Computed values

[PBEsol] Cd2AsCl (#160), (0001) biaxial strain, ε = +1.6%: mean atomic volume = 29.1 Å^3/atom
[PBEsol] t-zirconium dioxide, -1% axial strain in the [001] direction: mean atomic volume = 11.0 Å^3/atom [expt.: unstrained ZrO2 (P42/nmc): volume 11.16 Å³/atom (diffraction)]